Simulation summary

Task: estimate the r2SCAN meta-GGA result for orthorhombic ordered BaSe0.25Te0.75 (Cmmm, No. 65) (-0.8% biaxial strain in the (001) plane) (remark: without LO-TO splitting).
Answer: highest zone-center phonon 123 cm-1

Task: estimate the GFN1-xTB (tight binding) result for orthorhombic Sn2Ge5C (Cmm2, No. 35) (+1.6% biaxial strain in the (100) plane) (remark: without LO-TO splitting).
Answer: highest zone-center phonon 449 cm-1

Task: estimate the r2SCAN+rVV10 result for trigonal AlIn2Sc3N6 (P-3m1, No. 164).
Answer: electron effective mass 0.61 m_e

Q: What does HSE06 hybrid DFT give for hexagonal Ag2Ba (P6/mmm, No. 191)?
A: The volume is 31 Å³/atom.
In experiments on Ag2Ba (Imma), the volume is 27.99 Å³/atom (293 K, diffraction).